Within HSE06, In$_{5}$N$_{4}$Sb in I-4, #82 is found to have a formation energy of 0.2 eV/atom.
Cs$_{3}$At$_{2}$IBr$_{3}$Cl$_{3}$ in Cm, #8 (on the lattice of Fr3At2IBr3Cl3) was studied in r²SCAN, where its mean distance to the nearest neighbour equals 2.930 Å and its mean distance from the Cs site to its 14 nearest neighbours equals 4.070 Å.
Within HISS, the hafnium aluminum carbide HfAlC$_{2}$ in P4/mmm, #123 is found to have an elastic constant C13 of 103.7 GPa, an elastic constant C33 of 338.1 GPa, an elastic constant C44 of 75.57 GPa, a Poisson's ratio (Hill average) of 0.287, a longitudinal speed of sound in a polycrystal of 6.383 km/s and a transverse speed of sound in a polycrystal of 3.490 km/s.
Sb$_{2}$Ti$_{4}$O$_{11}$ in C2/m, #12 was studied in PBEsol (remark: without LO-TO splitting), where its highest zone-center phonon frequency equals 907 cm-1.
Within HSE06, intermetallic BaZn$_{2}$Al$_{2}$ in P4/mmm, #123 is found to have an elastic constant C33 of 88.34 GPa, an elastic constant C44 of 53.32 GPa, a Poisson's ratio (Hill average) of 0.197, a longitudinal speed of sound in a polycrystal of 4.649 km/s, a transverse speed of sound in a polycrystal of 2.856 km/s and an elastic Debye temperature of 332.0 K.
Ba2HfZrO6 in P4/mmm (-2.4% biaxial strain in the (001) plane) was studied in r²SCAN, where its lowest optical phonon at the zone centre (negative if imaginary) equals -52.91 cm⁻¹.
the chromium hafnium arsenide CrHfAs$_{2}$ in P-3m1, #164 (-1% biaxial strain in the (0001) plane) was studied in SCAN, where its density of states within about 0.4 eV of the Fermi level equals 0.394 states/eV per atom and its largest spin moment on one atom equals 3.237 μB.
D022 tantalum trialuminide (+2.25% shear strain between [100] and [001]) was studied in r²SCAN, where its mean distance to the nearest neighbour equals 2.710 Å, its shortest distance from Ta to its first shell of neighbours equals 2.712 Å and its longest distance from Ta to its first shell of neighbours equals 2.898 Å.
ordered Zn$_{0.25}$Hg$_{0.75}$Se in R3m, #160 was studied in HSE06, where its computed smallest direct gap equals 0.205 eV.
ordered Ga$_{0.5}$Al$_{0.5}$P in P2/m, #10 was studied in PET-OMAD-S (machine-learned potential), where its bulk modulus equals 74 GPa.
Within LDA, the cesium indium chloride CsInCl$_{2}$ in R-3m, #166 is found to have a bulk modulus of 23 GPa.
the scandium tantalum niobium oxide Sc$_{2}$TaNbO$_{8}$ in P-1, #2 was studied in HSE06, where its highest zone-centre vibration of the computed cell equals 864.2 cm⁻¹.
Within PBEsol, magnesium gallium selenide in P-42m, #111 is found to have a mean electron effective mass of 0.15 m_e.
intermetallic Ti$_{2}$Nb$_{3}$ in R-3m, #166 was studied in PBEsol, where its elastic constant C33 equals 195.4 GPa, its elastic constant C44 equals 38.47 GPa, its Drude plasma energy (mean over directions) equals 5.179 eV, its Drude plasma energy (in the basal plane) equals 5.361 eV, its Drude plasma energy (along c) equals 4.794 eV and its resistivity times mean free path, ρλ (mean over directions) equals 7.026 10⁻¹⁶ Ω m².
Within PBEsol, the yttrium cobalt oxide Y$_{6}$CoO$_{12}$ in R-3, #148 is found to have a bulk modulus of 153 GPa.
Within r²SCAN, Nb2PtAl3 in Cmmm (+2% biaxial strain in the (001) plane) (remark: without LO-TO splitting) is found to have a highest zone-center phonon frequency of 345 cm-1.
Within LDA, intermetallic CaAl$_{2}$Bi$_{2}$ in R-3m, #166 is found to have a computed band gap of 0.0 eV.
ZrWS$_{3}$Te in P3m1, #156 was studied in LDA, where its formation energy equals -0.9 eV/atom.
Within G0W0+BSE, ordered LiCl$_{0.5}$I$_{0.5}$ in I-42d, #122 is found to have a binding energy of the lowest direct exciton of 0.687 eV, an energy of the lowest bright exciton of 6.298 eV and a refractive index at 589 nm with excitons of 1.776.
Within PBEsol, intermetallic CoCu$_{5}$ in P2/m, #10 is found to have a volume of 11 Å³/atom.
thallium bismuth telluride in R3m, #160 was studied in PBEsol, where its lowest optical phonon at the zone centre (negative if imaginary) equals 44.82 cm⁻¹.
Within r²SCAN, intermetallic Ta$_{2}$AuAl in I4/mmm, #139 is found to have a formation energy of -0.3 eV/atom.
magnesium boron nitride in P4/mmm, #123 (-2.4% uniaxial strain along [001]) was studied in PBEsol, where its volume equals 10 Å³/atom. When unstrained Mg3BN3 (P63/mmc) is measured, the volume is 12.46 Å³/atom (diffraction).
ordered Ge$_{0.7}$Si$_{0.3}$ in R3m, #160 (+2.4% biaxial strain in the (11-20) plane) was studied in optB86b-vdW (remark: doubtful: the gap is so narrow that the bands may be crossed or inverted), where its computed band gap equals 0.0 eV.